[r2SCAN] hcp Al in P63/mmc: volume = 16 Å³ per atom; vs expt.: Al (Fm-3m): volume 16.41 Å³/atom (diffraction)
[rigid-ion Morse (force field)] Ba3SrSn4O12 in Pmm2, [100] axis strained uniaxially by +1.2% (remark: doubtful): volume = 14 Å³ per atom
[LDA] Ga3In2P5 in R3m: volume = 22 Å³ per atom
[PET-OMat-S (machine-learned potential)] TiWAs2 in Imm2, +1% biaxial strain in the (010) plane: volume = 17 Å³ per atom
[PBE] CdF2 in P4_2/mnm: volume = 16 Å³ per atom; vs expt.: CdF2 (Fm-3m): volume 13.03 Å³/atom (diffraction)
[PBE] Sn4GeSi3 in Pm, [010] axis strained uniaxially by -2%: volume = 28 Å³ per atom
[PET-OMat-S (machine-learned potential)] TaIrCoAl in P4mm: volume = 14 Å³ per atom
[PBEsol] TiCuAl2 in R3m: volume = 15 Å³ per atom